According to PET-OMat-S (machine-learned potential), a (001)-oriented tetragonal MnScGe surface [I4/mmm] (20.1-Å-thick slab) has a surface energy of 0.7 J/m².
According to HISS, a (100)-oriented tetragonal NbK2FrO4 surface [I-42m] (13.0-Å-thick slab) has a calculated Eg^dir of 5.065 eV.
According to HSEsol, monoclinic scandium niobate (ScNbO4) [C2/c] has a calculated Eg^dir of 5.068 eV. Experiment gives ScNbO4 (monoclinic wolframite-type, P2/c) a band gap of 4.8 eV (powder, UV-vis diffuse reflectance).
According to PET-OMAD-S (machine-learned potential), a neutral vacancy on the Pb sublattice in hexagonal Pb3La5Sb [P63/mcm] (supercell size: 36 atoms, reference: pure elements) has an energy of formation of 1.7 eV.
At the r2SCAN+D3(BJ)-ATM level, a (110)-oriented tetragonal SnAg5Mg4 surface [P4/mmm] (4.8-Å-thick slab) shows an electron work function of 3.9 eV.
At the HISS level, a (110)-oriented tetragonal Rh5Hf4Sc surface [P4/mmm] (4.6-Å-thick slab) shows an electron work function of 3.9 eV.
At the GGA-PBEsol level, a (10-10)-oriented hexagonal InNiLa surface [P-62m] (6.4-Å-thick slab) shows a surface energy of 1.2 J/m².
At the r²SCAN level, Fe substituting for Sn (7-fold site) in cubic Sn7Ru3 [Im-3m] (substitution level 1/28) (remark: doubtful: the moment doesn't fit the electron count, so bands are partly filled on this k-mesh) shows a total spin moment per cell of 3.75 μB and a maximum site-projected spin moment of 3.367 μB.
At the r2SCAN+rVV10 level, N substituting for S in tetragonal Li2K2SSe [P4mm] (substitution level 1/4) shows a calculated HOMO-LUMO energy gap ΔEHL of 1.107 eV.
According to PET-MAD-S 1.6 (machine-learned potential), trigonal Hg2Pb2SeS3 [P3m1] has a G_Hill of 12.37 GPa, a Hill-averaged Young's modulus of 33.90 GPa, an elastic stiffness constant C11 of 66.31 GPa, an elastic stiffness constant C12 of 31.28 GPa, an elastic stiffness constant C13 of 32.27 GPa and an elastic stiffness constant C33 of 68.46 GPa.
At the GGA-PBEsol level, Fr2Ni3Te4 [Fmmm] shows an effective mass of electrons of 0.71 m0.
According to r²SCAN, a neutral vacancy on the Si sublattice (3-fold site) in trigonal Sc3Si5 [P31m] (24-atom host supercell) has an average outward relaxation of the first-neighbor shell around the defect of -0.239 Å and a greatest distance moved by any host atom of 0.276 Å.
At the GGA-PBEsol level, tetragonal zirconium germanate (ZrGeO4) [P4/nbm] shows an effective mass of electrons of 1.00 m0.
According to HSEsol, neutral Pd on the Bi site in cubic Bi2Pd3S2 [I213] (28-atom host supercell) has a N(E) within ~0.4 eV of EF of 0.236 states/eV per atom.
According to r²SCAN, a neutral Ge-on-Sn antisite (next to 3 Ge and 1 Sn) in Sn2Ge5 [P-1] (28-atom cell, Sn-rich) has an energy of formation of -0.1 eV.
According to rVV10, Cl substituting for S (site 2 of 6) in trigonal W3NbS6Te2 [P3m1] (substitution level 1/18) has a N(E) within ~0.4 eV of EF of 0.252 states/eV per atom.
At the GGA-PBEsol level, a (100) film of MoRu2Ni (about 8 Å thick ({11-20} on the underlying hexagonal axes), with Pt for the outermost Ni) shows an electron work function of 4.7 eV.
At the HSE level, trigonal Ni2ZnLi3Na3O6 [P31m] shows a total magnetic moment per atom of 0.3 μB per atom.
At the r²SCAN level, a film, in (001) orientation, of IrGeSe (ca. 14 Å thick, in the ordered crystal's own setting) shows an electron work function of 4.8 eV.
According to PET-OMat-S (machine-learned potential), a neutral vacancy on the S sublattice in monoclinic Y6SiTe3S2 [C2/m] (supercell size: 36 atoms, reference: pure elements) has an energy of formation of 4.5 eV.
According to HISS, a (100)-oriented orthorhombic AgCs3F4 surface [Immm] (6.0-Å-thick slab) has a calculated Eg^dir of 3.325 eV.
According to GGA-PBEsol, orthorhombic SnGe2 [Imma] has a mean atomic volume of 27 Å³ per atom.
According to r²SCAN, Sb substituting for Nb in hexagonal Au2Nb [P6/mmm] (dopant: Sb, 25%) has a N(E) within ~0.4 eV of EF of 0.483 states/eV per atom.
At the GGA-PBEsol level, a neutral Ag-on-In antisite (site 2 of 4) in Au3Ag5In4 [P3m1] (48-atom cell, from the pure elements) shows an energy of formation of -0.2 eV.